Computed values

cubic TiO2 (titanium oxide) (Fd-3m, #227) by WC => atomic volume 24.1 Å^3/atom; vs measured: TiO2 (P42/mnm): volume 10.41 Å³/atom (diffraction)
tetragonal CeO2 (cerium oxide) (P4_2/mnm, #136) by DFT (PBE) => atomic volume 16.0 Å^3/atom; vs measured: CeO2 (Fm-3m): volume 13.19 Å³/atom (295 K, diffraction)